First-principles data

[DFT-PBEsol] SrAgTeCl (space group P4/nmm, No. 129) (remark: without LO-TO splitting): top zone-centre optical mode = 233 cm^-1
[DFT-PBEsol] Mg2GeO4 (space group I-42d, No. 122) (remark: without LO-TO splitting): top zone-centre optical mode = 755 cm^-1; vs experiment: Mg2GeO4 (Fd-3m): highest zone-centre phonon 777 cm⁻¹ (powder, Raman)
[SevenNet-0 (machine-learned potential)] Mn2Nb5 (space group I4/mmm, No. 139) (remark: without LO-TO splitting): top zone-centre optical mode = 222 cm^-1
[GAM] Au2AlGaO4 (space group R-3m, No. 166) (remark: without LO-TO splitting): top zone-centre optical mode = 662 cm^-1
[EAM (force field)] Pt2PdCo3 (space group P3m1, No. 156) (remark: without LO-TO splitting): top zone-centre optical mode = 279 cm^-1
[EAM (force field)] WCo7 (space group Fm-3m) (remark: without LO-TO splitting): top zone-centre optical mode = 313 cm^-1
[DFT-PBEsol] Co4InNi (space group P-6m2) (remark: without LO-TO splitting): top zone-centre optical mode = 311 cm^-1
[SG4] Ti3Fe2Pd (space group P4/mmm, No. 123) (remark: without LO-TO splitting): top zone-centre optical mode = 336 cm^-1